{"formula": "IrCo", "sg": "P63/mmc", "case": "(10-10) surface, 6.9 Å film", "xc": "SevenNet-0 (machine-learned potential)", "remark": "not the ground state", "specific surface energy [J m⁻²]": 2.3}
{"formula": "LaIn3", "sg": "Pm-3m", "case": "neutral La vacancy, 32-atom cell", "xc": "GGA-PBE", "average nearest-neighbor outward relaxation at the defect site [Å]": -0.123, "largest displacement magnitude among host-lattice atoms [Å]": 0.123}
{"formula": "cristobalite-like germanium(IV) selenide", "sg": "I-42d", "case": "(1 1 0) surface, d_slab = 12.2 Å", "xc": "HSE06@PBE", "electron affinity (EA) [eV]": 4.3}
{"formula": "tetragonal Ni3AuIn2", "sg": "I4mm", "xc": "MACE-MPA-0 (machine-learned potential)", "arithmetic mean of the Voigt and Reuss shear moduli [GPa]": 18.80, "polycrystalline Young's modulus (Hill) [GPa]": 52.89, "elastic modulus C11 [GPa]": 123.3, "elastic modulus C12 [GPa]": 65.70, "elastic modulus C13 [GPa]": 83.14, "elastic modulus C33 [GPa]": 150.4}
{"formula": "tetragonal LaYAl2O6", "sg": "P4/mmm", "xc": "MACE-MPA-0+D3(BJ) (machine-learned potential)", "ΔH_mix relative to LaAlO3 (Pm-3m) and YAlO3 (Pm-3m) [meV/atom]": 3.232}
{"formula": "orthorhombic InI (indium monoiodide)", "sg": "Cmcm", "xc": "PBE+SOC", "formation enthalpy [eV/atom]": -0.6, "measured": "formation enthalpy = -116.3 kJ/mol (298 K)"}
{"formula": "trigonal Sn2SiGe3", "sg": "P3m1", "case": "In substitutional on Sn (In_Sn) (site 2 of 2), 1 in every 8 substituted", "xc": "optB88-vdW", "remark": "doubtful: it includes the strain energy of another functional's geometry", "substitution energy [eV]": 0.3}
{"formula": "monoclinic GaAlS3", "sg": "C2/m", "case": "(1 0 0) surface, d_slab = 22.7 Å", "xc": "HSE06@PBE", "calculated electronic band gap [eV]": 2.4}
{"formula": "beta-trisilicon tetranitride", "sg": "P63/m", "case": "O substitutional on N (O_N) (site 1 of 2), 1 in every 16 substituted", "xc": "GGA-PBEsol", "calculated largest gap near EF [eV]": 3.482, "calculated gap between the highest occupied and lowest unoccupied levels [eV]": 0.000, "measured": "undoped Si3N4 (amorphous): band gap = 5.0 eV (298 K)"}
{"formula": "tetragonal SrCaPb6", "sg": "P4/mmm", "xc": "r²SCAN", "ΔH_mix relative to SrPb3 (Pm-3m) and CaPb3 (Pm-3m) [meV/atom]": -0.29}
{"formula": "Cd2AsPSe6", "case": "neutral vacant Cd site (Va_Cd) (site 2 of 2) in a sheet, relative to the pure elements, supercell of 30 atoms", "xc": "GGA-PBEsol", "remark": "doubtful", "ΔEf [eV]": 2.7}
{"formula": "WO3", "sg": "Pm-3m", "case": "neutral W vacancy, 32-atom cell", "xc": "HSEsol", "calculated gap between the highest occupied and lowest unoccupied levels [eV]": 0.000, "total magnetization of the cell [μ_B]": 6, "highest spin moment of any atom [μ_B]": 0.889}
{"formula": "bcc Fe", "sg": "Im-3m", "case": "(001) surface, 4.2 Å film", "xc": "r²SCAN", "electron work function [eV]": 3.7, "measured": "work function = 4.67 eV ((001) face)"}
{"formula": "monoclinic Ta4WTiC6", "sg": "C2/m", "xc": "GGA-PBE", "V/N [Å³/atom]": 11}
{"formula": "orthorhombic PbF2 (lead difluoride)", "sg": "P212121", "case": "(0 0 1) surface, d_slab = 16.1 Å", "xc": "HSEsol", "calculated minimum direct band gap [eV]": 5.486, "measured": "bulk PbF2 (cubic, Fm-3m): band gap = 5.0 eV"}
{"formula": "monoclinic HfZrS2Se2", "sg": "Cm", "case": "two-dimensional structure, 1-layer slab", "xc": "DFT-LDA", "remark": "doubtful", "ionization potential (IP) [eV]": 6.1}
{"formula": "SiGe", "sg": "Iba2", "case": "(100) surface, 10.2 Å film, hydrogen-capped", "xc": "r²SCAN", "electron affinity (EA) [eV]": 4.0}
{"formula": "cubic stannic oxide", "sg": "Pa-3", "xc": "GGA-PBEsol", "lattice parameter a [Å]": 5.117, "density [g/cc]": 7.470, "avg. NN distance rNN [Å]": 2.090, "mean Sn–neighbor distance (6 nearest neighbors) [Å]": 2.090, "measured": "SnO2 (tetragonal, P42/mnm): density = 6.85 g/cm³ (298 K)"}
{"formula": "trigonal TaW2MoN4", "sg": "P3m1", "case": "(11-20) surface, d_slab = 7.2 Å", "xc": "GGA-PBE", "specific surface energy [J m⁻²]": 2.4}
{"formula": "monoclinic YVS6", "sg": "Pm", "case": "two-dimensional structure, 2 layers thick", "xc": "r²SCAN", "average DOS within approximately ±0.2 eV of the Fermi level [states/eV per atom]": 0.271}
{"formula": "NiSi2 (nickel disilicide)", "case": "(111) surface slab, ~12 Å thick, outermost Si replaced by V", "xc": "revPBE", "magnetization M [μB per atom]": 0.2}
{"formula": "orthorhombic PdNiSi2", "sg": "Pmn21", "case": "(1 0 0) surface, d_slab = 5.1 Å", "xc": "PET-OMat-S (machine-learned potential)", "specific surface energy [J m⁻²]": 1.3}
{"formula": "cubic Laves phase SrPd2", "sg": "Fd-3m", "case": "neutral vacant Sr site (Va_Sr), 24-atom host supercell", "xc": "GGA-PBEsol", "average DOS within approximately ±0.4 eV of the Fermi level [states/eV per atom]": 0.435}
{"formula": "epsilon-iron monosilicide", "sg": "P213", "case": "(0 0 1) surface, d_slab = 4.4 Å", "xc": "DFT-LDA", "remark": "doubtful", "electron work function [eV]": 4.9}